Simulation summary

InY2 (space group P6_3/mmc); PET-MAD-S 1.6 (machine-learned potential); cell volume per atom 28.2 Å^3/atom [experiment: volume = 28.26 Å³/atom (diffraction)]
FeZn13 (space group C2/m), +1.5% biaxial strain in the (001) plane; AM05; theoretical band gap Eg 0.00 eV
C14 Mn2Ti; LAK; D(E) averaged from about 0.4 eV below to about 0.4 eV above EF 1.117 states/eV per atom
ZnSnCdO3 (space group Pmm2); MACE-MPA-0 (machine-learned potential); formation enthalpy -1.21 eV atom⁻¹
HfPbO2S (space group P4/mmm), under 12 GPa; GGA-PBE; effective mass of electrons 0.16 mₑ
Al5B2P7 (space group R3m); r²SCAN; ρ_calc 2.458 g/cc; mean NN distance 2.199 angstrom; cell parameter a 3.688 angstrom; unit-cell parameter c 64.24 angstrom; mean first-shell distance at the P site 2.263 angstrom
tin monoxide (SnO), 2D slab; GGA-PBEsol; ionization energy 5.43 eV
TiZrMg2O6 (space group R3); SevenNet-0 (machine-learned potential); lowest Γ-point phonon frequency excluding acoustic modes (imaginary reported as negative) 163.8 1/cm
PtPdSe4 (space group P21/c); HSE06@PBE; theoretical minimum direct band gap 1.320 eV
wurtzite zinc selenide; GGA-PBE; effective mass of electrons 0.09 mₑ [experiment: ZnSe (cubic, F-43m): electron mass = 0.16 m_e]
B19′ TiNi, -4.5% (010) biaxial strain, out-of-plane dimension fixed; MEAM (force field) (remark: doubtful: it relaxed to a cell whose proportions differ from the given one's by over 8%); strain energy per atom 53.21 meV atom⁻¹; direction-averaged in-plane stress σip (positive for tension) -14.98 GPa
Mg2GeSiN4 (space group Pc); LDA (remark: without LO-TO splitting); highest Γ-point phonon frequency 887 1/cm